First-principles data

| compound | space group | system | method | remark | result | measured |
|---|---|---|---|---|---|---|
| trirutile-type MgTa2O6 | - | at 4 GPa | HSE06@PBE | - | calculated band gap Eg 4.86 eV | MgTa2O6 (P42/mnm) at ambient pressure: band gap = 4.28 eV (absorption edge in optical transmission) |
| FeGaO3 | R32 | - | DFT-PBEsol | - | bulk modulus K 203 GPa | FeGaO3 (R3c): bulk modulus = 223 GPa (powder, synchrotron X-ray diffraction in a diamond anvil cell) |
| InAu7O4 | C2/m | - | DFT-PBE | doubtful: the gap is so narrow that the bands may be inverted | hole conductivity effective mass (directional harmonic mean) 1.064 m_0 | - |
| Ge3Hf3N8 | P-6 | -2% biaxial strain in the (0001) plane | HSE06@PBE | - | calculated band gap Eg 2.81 eV | - |